When SrCu2GeP (space group I4mm, no. 107) (on the lattice of SrPd2GeP) is calculated with r²SCAN, the phonon-induced electrical resistivity parallel to the basal plane at room temperature is 29.71 μΩ-cm, the ρ_ph(300 K) along c is 29.81 μΩ-cm, the λ_e-ph is 0.466 and the mean free path of electrons at room temperature is 7.050 nm.
We ran PBEsol on TiAs (space group P-6m2, no. 187) (-2% biaxial strain in the (0001) plane) (remark: without LO-TO splitting) and found that its top zone-centre optical mode is 296 cm^-1.
We ran MACE-MPA-0 (machine-learned potential) on Mn3Ga (space group Fm-3m, no. 225) (remark: not the ground state) and found that its formation energy from the elements is -0.05 eV per atom.
We ran HSE06 on Ti2Rh (space group I4/mmm, no. 139) (-2.4% biaxial strain in the (001) plane) (remark: without LO-TO splitting) and found that its top zone-centre optical mode is 370 cm^-1.
We ran PET-OMAD-S (machine-learned potential) on Ga4C2SSe (space group I-4, no. 82) and found that its frequency of the lowest Γ-point optical mode (negative values denote imaginary frequencies) is 104.1 cm^-1.
We ran r²SCAN on BeZn3Te4 (space group Pm, no. 6) and found that its theoretical density is 5.493 g/cm³, its mean nearest-neighbor separation is 2.553 angstrom, its lattice parameter a is 6.974 angstrom, its cell length b is 4.229 angstrom, its length of lattice vector c is 7.335 angstrom and its angle between the a and c axes of the conventional cell is 90.04 deg.
When Ti2Co3Al (space group R-3m, no. 166) is calculated with PET-OMat-S (machine-learned potential) (remark: without LO-TO splitting), the top zone-centre optical mode is 508 cm^-1.
When Pb2MgSnTe4 (space group R3m, no. 160) (on the lattice of Pb2CdSnTe4) is calculated with HSE06, the calculated minimum vertical band gap is 0.880 eV.
When ordered In0.5Ga0.5Br3 (space group C2, no. 5) is calculated with r2SCAN+D3(BJ) (remark: without LO-TO splitting), the top zone-centre optical mode is 221 cm^-1.
We ran SevenNet-0 (machine-learned potential) on La2Pt2Zn (space group Immm) (remark: doubtful: it relaxed to a cell whose proportions differ from the given one's by over 8%; without LO-TO splitting) and found that its top zone-centre optical mode is 134 cm^-1.
When ZrRh5 (space group P2/m) is calculated with r²SCAN, the average volume per atom is 14.8 Å^3/atom.
We ran r2SCAN+D3(BJ)-ATM on NaSc2BiO6 (space group R3) (remark: without LO-TO splitting) and found that its top zone-centre optical mode is 662 cm^-1.
We ran rVV10 on Pb2ZnI6 (space group P-31m, no. 162) (on the lattice of Pb2CdI6) (remark: without LO-TO splitting) and found that its top zone-centre optical mode is 117 cm^-1.
Measurements on unstrained CaNb2O6 (Pbcn) find a volume of 12.41 Å³/atom (diffraction). When CaNb2O6 (space group C2/m, no. 12) (-1% biaxial strain in the (001) plane) is calculated with r²SCAN, the average volume per atom is 13.6 Å^3/atom.
When Zr2SnSe6 (space group P-3m1, no. 164) is calculated with rVV10 (remark: without LO-TO splitting), the top zone-centre optical mode is 242 cm^-1.
When Sr2AlVO6 (space group Fm-3m, no. 225) is calculated with PBEsol, the VRH Poisson's ratio is 0.236, the longitudinal sound velocity v_l (polycrystalline) is 8.042 km s⁻¹, the transverse acoustic velocity v_T in polycrystalline form is 4.730 km s⁻¹ and the Debye temperature from elastic wave velocities is 705.0 K.